Simulation summary

At the PBE+D3(BJ) level, HgPbF6 [P4/mmm] shows an E_form of -1.63 eV per atom.
According to PBEsol, NaLiB2H8 [Amm2] has a D_calc of 0.965 g/cm3, an average distance from each atom to its closest neighbor of 1.372 Å, a lattice parameter a of 6.144 Å, a cell length b of 5.948 Å, a lattice constant c of 5.617 Å and an average distance from the H site to its first coordination shell of 1.228 Å.
At the PBEsol level, full-Heusler LiIrGa2 ((001) in-plane biaxial strain of -3%) shows a mean atomic volume of 13.6 Å^3/atom. When unstrained LiIrGa2 (Fm-3m) is measured, the volume is 13.53 Å³/atom (diffraction).
At the SCAN level, Hf2VPtSi4 [Pm] (+1% uniaxial strain along [100]) shows a density of states within about 0.2 eV of the Fermi energy of 0.485 states/eV per atom.
At the r2SCAN level, CoAgSi2 [Pmn21] shows a density of states within about 0.2 eV of the Fermi energy of 0.391 states/eV per atom.
At the PBE level, HfZr4N5 [R-3m] (+1.5% strain applied along the [0001] axis) shows a mean atomic volume of 12.1 Å^3/atom.
According to revPBE+D3(BJ), antiperovskite Ca3SnO [Pm-3m] has a mean atomic volume of 21.7 Å^3/atom. Measurements on it find a volume of 22.59 Å³/atom (diffraction).
At the r2SCAN level, FeB-type TiB ((001) in-plane biaxial strain of +1.6%) shows a density of states within about 0.2 eV of the Fermi energy of 0.458 states/eV per atom.
At the r2SCAN level, Zr2TiPtSi4 [Pm] shows a shortest Pt nearest-neighbour distance of 2.412 Å and a longest Pt bond length in the first coordination shell of 2.625 Å.
According to AM05, RuNbO4 [Cmmm] has a total magnetic moment per atom of 0.14 μB/atom.
At the PBEsol level, AlAs (biaxially strained by +2% in the (111) plane, cell otherwise fixed) shows a calculated band-gap energy of 1.30 eV. In the lab, unstrained AlAs (F-43m) shows a band gap of 2.16 eV.
According to PBEsol, Si3Ge2Sn [P3m1] (remark: without LO-TO splitting) has a highest Γ-point phonon frequency of 463 cm-1.
According to PBEsol, CdZnTe2 [R3m] ((0001) in-plane biaxial strain of -0.75%) has a calculated lowest direct bandgap of 0.798 eV.
At the MACE-MPA-0 (machine-learned potential) level, Ta4Ru2N3 [C2/m] shows a lowest Γ-point phonon frequency excluding acoustic modes (imaginary reported as negative) of 67.19 cm-1.
According to optB88-vdW, WMoTe4 [P-6m2] ((0001) in-plane biaxial strain of +1%) has a strain energy per atom of 2.619 meV per atom and a mean in-plane stress (negative in compression) of 1.363 GPa.
At the HSE06 level, Al2AsSb [P-4m2] shows a calculated band-gap energy of 1.30 eV.
According to PBE, TiVSi2 [Pmm2] (remark: doubtful: it includes the strain energy of another functional's geometry) has an E_form of -0.41 eV per atom.
According to PBEsol, RuNiSi4 [R-3m] has a lattice parameter a of 3.861 Å, a lattice constant c of 19.38 Å, a D_calc of 5.416 g/cm3 and an average distance from each atom to its closest neighbor of 2.352 Å.
At the r2SCAN level, GeHfO4 [P321] shows a calculated lowest direct bandgap of 4.548 eV.
According to PW91, crednerite CuMnO2 (remark: not the ground state) has a maximum local spin moment of 3.525 μ_B. As measured, CuMnO2 (C2/m) has an ordered moment of 3.03 μB (for Mn, roughly, at 4 K, by neutron diffraction, on a powder).
At the PBE level, L12-ordered CuAu3 shows a calculated band-gap energy of 0.00 eV. Measurements on it find a band gap of 0 eV (ordered L1_2, metallic, no gap).
According to MACE-MPA-0 (machine-learned potential), Pb3Zr2TiO9 [Amm2] has an E_form of -2.54 eV per atom.
At the PW91 level, w-BN [P63mc] shows a Voigt–Reuss–Hill shear modulus of 384.9 GPa, an isotropic Young's modulus in the Voigt–Reuss–Hill (VRH) scheme of 860.4 GPa, an elastic modulus C11 of 930.9 GPa, an elastic modulus C12 of 130.8 GPa and an elastic modulus C13 of 59.11 GPa. In the lab, BN (cubic, F-43m) shows a shear modulus of 405 GPa (polycrystal, 298 K). In the lab, BN (hexagonal, P63/mmc) shows a Young's modulus of 85.495 GPa (ceramic, 298 K, hot-pressed, parallel to pressing).
At the PW91 level, TaNbS4 [P-6m2] shows a density of states within about 0.2 eV of the Fermi energy of 0.805 states/eV per atom.
According to PBE, Cu4SnSiO8 [P2/m] ((001) in-plane biaxial strain of +1.5%) has a mean atomic volume of 10.9 Å^3/atom.
At the HSE06 level, SnSiO4 [Cmmm] shows a calculated lowest direct bandgap of 3.713 eV.
At the PET-OMat-S (machine-learned potential) level, SiC [P3m1] ((0001) in-plane biaxial strain of +1.5%) shows a strain energy per atom of 8.118 meV per atom and a mean in-plane stress (negative in compression) of 8.001 GPa.
According to PBEsol, Hf2Ta3WC6 [Cm] has a density of states within about 0.4 eV of the Fermi energy of 0.316 states/eV per atom.
According to PBEsol, Sr3Ca3Au2Hg2 [Amm2] ((001) in-plane biaxial strain of +2%) (remark: doubtful) has a density of states within about 0.2 eV of the Fermi energy of 0.580 states/eV per atom.
According to PW91, MnPd2Sb [P4/mmm] (in the ferromagnetic phase) (remark: doubtful: it includes the strain energy of another functional's geometry) has an E_form of -0.27 eV per atom.
According to PBEsol, SnGe2SiO8 [Cmmm] has a lowest Γ-point phonon frequency excluding acoustic modes (imaginary reported as negative) of 147.8 cm-1, a ⟨ε∞⟩ of 4.242 and a static refractive index n(0) averaged over directions of 2.060.
According to AM05, MgNiO2 [P3m1] (on the lattice of FeNiO2) has a total magnetic moment per atom of 0.50 μB/atom.